According to HSE06, Ga1 K1 Se2 (space group No. 15) (+2.4% biaxial strain parallel to (001)) has a calculated electronic band gap of 3.4 eV. According to MACE-MPA-0 (machine-learned potential), Ba1 O3 Pd1 (space group No. 186) has a formation energy of -1.6 eV/atom. At the r2SCAN+rVV10 level, SnBiO2I (space group I4mm) shows a crystal density of 7.393 g cm⁻³, an average nearest-neighbor distance of 2.519 Å, a cell length a of 3.951 Å, a c of 14.00 Å and an average distance from the I site to its 21 nearest neighbors of 3.879 Å. According to PBEsol, Ba1 Mg2 Zn2 (space group No. 12) has a bulk modulus B of 31 GPa. According to r2SCAN+rVV10, Br3 Cl1 Pb4 Te2 (space group No. 8) has a mean interatomic distance between bromine and its 3 nearest neighbouring atoms of 3.048 Å and a mean interatomic distance between chlorine and its 3 nearest neighbouring atoms of 2.927 Å. According to MACE-MPA-0 (machine-learned potential), Ge1 In1 Pt6 (space group No. 121) has a formation energy of -0.3 eV/atom. At the PBEsol level, Nb5 W3 (space group No. 155) shows an electronic DOS in a window of about ±0.4 eV centered on the Fermi energy of 1.081 states/eV per atom, a maximum zone-centre vibrational frequency of the computational cell of 237.7 cm-1 and a ΔH<sub>mix</sub> from the Pm-3n end members W and Nb of 50.80 meV per atom. At the HSE12 level, Mn1 Nb2 Ru1 (space group No. 225) shows an average volume per atom of 15 Å³/atom. According to OFR2, Sb1 Ti1 Zn2 (space group No. 119) has a calculated electronic band gap of 0.0 eV. At the PET-OMAD-S (machine-learned potential) level, TaNb2HfN4 (space group Pmm2) shows a Hill-averaged shear modulus G<sub>H</sub> of 185.2 GPa, a Hill Young's modulus E<sub>H</sub> of 457.5 GPa, a VRH Poisson's ratio of 0.235, a longitudinal wave speed c<sub>L</sub> in a polycrystal of 6.832 km s⁻¹, a speed of sound (shear waves, polycrystal) of 4.020 km s⁻¹ and a Debye temperature Θ<sub>D</sub> from the average sound velocity of 598.4 K. At the PBEsol+D3 level, Mg3 S4 Sr1 (space group No. 65) shows a formation energy of -1.8 eV/atom. According to HSE06, Al1 Cu2 In1 Se4 (space group No. 82) (+0.75% biaxial strain parallel to (001)) has an average volume per atom of 24 Å³/atom. According to PBEsol+U, Cs1 Er1 S2 (space group No. 166) has an average volume per atom of 28 Å³/atom. At the TASK level, Hg2 Mg1 Pb1 Te4 (space group No. 82) shows a m<sub>h</sub>* (harmonic average over directions) of 0.830 m_e. According to HISS, Cs1 H2 Rb1 S2 (space group No. 6) has a calculated electronic band gap of 4.7 eV. At the HSE06 level, chalcopyrite-type BeSiP<sub>2</sub> shows a calculated electronic band gap of 1.9 eV. At the r2SCAN+D3(BJ) level, tetraphosphorus triselenide (P<sub>4</sub>Se<sub>3</sub>) (space group No. 62) (at the lattice parameters of As<sub>4</sub>Se<sub>3</sub>) shows a lowest q = 0 optical phonon frequency ν<sub>opt</sub> (minus sign if imaginary) of 22.39 cm-1. According to Stillinger-Weber (force field), ordered ZnS<sub>0.75</sub>Te<sub>0.25</sub> (space group No. 160) (ε_[0001] = -4.5%, uniaxial) has a lowest q = 0 optical phonon frequency ν<sub>opt</sub> (minus sign if imaginary) of 59.88 cm-1. According to LDA, V5 Zn1 (space group No. 65) (at the lattice parameters of V<sub>5</sub>Au) has an electronic DOS in a window of about ±0.2 eV centered on the Fermi energy of 1.128 states/eV per atom. At the r2SCAN level, Co2 Ir1 Si3 (space group No. 123) shows an average volume per atom of 11 Å³/atom. According to MN15, Al2 As3 Ga2 Sb1 (space group No. 35) (ε_[010] = +3%, uniaxial) has a calculated electronic band gap of 2.2 eV. According to PBEsol, Ga1 K3 O8 P2 (space group No. 12) has a Hill-averaged shear modulus G<sub>H</sub> of 38.89 GPa, a Hill Young's modulus E<sub>H</sub> of 99.36 GPa, a VRH Poisson's ratio of 0.277, a longitudinal wave speed c<sub>L</sub> in a polycrystal of 6.079 km s⁻¹ and a speed of sound (shear waves, polycrystal) of 3.374 km s⁻¹. According to PBEsol, As1 Ca4 O1 Sb1 (space group No. 107) ((100)-plane biaxial strain: +1.6%, cell clamped out of plane) (remark: without LO-TO splitting) has an ω<sub>max</sub>(Γ) of 374 cm-1. According to PET-MAD-S 1.6 (machine-learned potential), B2 Ge1 Sn1 V4 (space group No. 187) has a lowest q = 0 optical phonon frequency ν<sub>opt</sub> (minus sign if imaginary) of 96.02 cm-1. At the r2SCAN level, F6 Fe1 Nb1 (space group No. 225) shows a formation energy of -2.9 eV/atom. According to Stillinger-Weber (force field), Hg6 S1 Se2 Te3 (space group No. 156) (remark: without LO-TO splitting) has an ω<sub>max</sub>(Γ) of 322 cm-1. According to MS0, Cl2 F1 Lu1 (space group No. 15) (pressure: 16 GPa) has an average volume per atom of 17 Å³/atom. According to PBEsol, gamma-tungstia (ε_[010] = +2%, uniaxial) (remark: doubtful: the cells may differ in a second way, such as a distortion that only some of them made, so their differences needn't come from the stated change; without LO-TO splitting) has an ω<sub>max</sub>(Γ) of 1062 cm-1. At the r2SCAN level, Pb3 S2 Se4 Sn3 (space group No. 5) (-1% biaxial strain parallel to (010)) (remark: without LO-TO splitting) shows an ω<sub>max</sub>(Γ) of 206 cm-1. According to HSE06+BSE, thortveitite (scandium pyrosilicate) (uniaxial ε_[001] = +1%, ε<sub>⊥</sub> = 0) has a binding energy of the first direct exciton of 1.149 eV, a lowest bright exciton energy of 5.769 eV and a refractive index at 589 nm including excitonic effects of 1.871. In experiments on unstrained Sc2Si2O7 (C2/m), the refractive index is 1.803 (at 589 nm, greatest principal value). According to r2SCAN, Ruddlesden-Popper distrontium titanate (space group No. 139) ([001]–[110] shear strain: +1.5%) (remark: without LO-TO splitting) has an ω<sub>max</sub>(Γ) of 563 cm-1. Experiment gives unstrained Sr2TiO4 (I4/mmm) a highest zone-centre phonon of 578 cm⁻¹ (powder, Raman). According to GW (G₀W₀@HSE06), rhombohedral barium metatitanate (ε_[11-20] = +1%, uniaxial) has a calculated electronic band gap of 4.1 eV. Measurements on unstrained BaTiO3 (perovskite, P4mm) find a band gap of 3.3 eV (approximate).